Simulation summary

When a neutral Mg vacancy in Ca4MgSn3 (C2/c) (32-atom cell, from the pure elements) is calculated with PET-OMAD-S (machine-learned potential), the defect formation energy is 1.70 eV.
We ran vdW-DF-cx on Pb_{In} in InLa₃O₆ (Cmc2₁, No. 36) (1-in-4 replacement) and found that its net spin moment of the cell is 1 μB and its largest spin moment on one atom is 0.265 μB.
When Ti6Ni7 (R-3m) is calculated with MEAM (force field) (remark: without LO-TO splitting), the top optical phonon is 349 cm⁻¹.
We ran SOGGA on Y4CNO2 (I4/mmm) and found that its density of states within about 0.4 eV of the Fermi level is 0.205 states/eV per atom.
We ran LDA on Ag_{Ge} in Ge₂W (I4/mmm, No. 139) (1-in-18 replacement) and found that its density of states within about 0.4 eV of the Fermi level is 0.345 states/eV per atom.
Experiment gives undoped AgAlO2 (3-layer polytype, R-3m) a band gap of 3.2 eV (powder, diffuse reflectance). We ran LDA on Rh_{Al} in alpha-AgAlO₂ (1-in-13 replacement) and found that its calculated widest gap near the Fermi level is 1.114 eV and its calculated gap between filled and empty levels is 1.114 eV.
When Cl₂Co₃O₁₀Se₄ (C2/m, No. 12) is calculated with HSE, the calculated widest gap near the Fermi level is 3.913 eV, the calculated gap between filled and empty levels is 3.913 eV and the largest spin moment on one atom is 2.728 μB.
In experiments on MgO3Ti (R3c), a = 5.077, c = 13.716 Å (LiNbO3-type, quenched from 21 GPa and 1600 °C, measured at ambient pressure, powder X-ray diffraction). In experiments on MgO3Ti (hexagonal, R-3), the density is 3.85 g/cm³ (298 K). We ran HSE on lithium niobate-type MgO₃Ti and found that its lattice constant a is 5.059 Å, its lattice constant c is 13.70 Å, its density is 3.942 g/cm³, its mean distance to the nearest neighbour is 1.885 Å and its mean distance from Ti to its 3 nearest neighbours is 1.845 Å.
We ran B3PW91 on Nb substituting for V in Rb2VAs2 (Ibam) (1 in 6) and found that its net spin moment of the cell is 6 μB.
When GeNi₅ (1 0 0) (Cmmm, No. 65) (3.5 Å thick film) is calculated with r²SCAN, the calculated band gap is 0.00 eV.
When a neutral Co vacancy (next to 12 Co) in NbCo7 (Fm-3m) (32-atom cell) is calculated with r²SCAN, the density of states within about 0.4 eV of the Fermi level is 0.741 states/eV per atom, the spin polarisation near the Fermi level is -63.93 %, the net spin moment of the cell is 37.15 μB and the largest spin moment on one atom is 2.071 μB.
When the (11-20) surface of Ca2Mg2Cu (R-3m) (5.2 Å film) is calculated with HSE, the work function is 3.00 eV.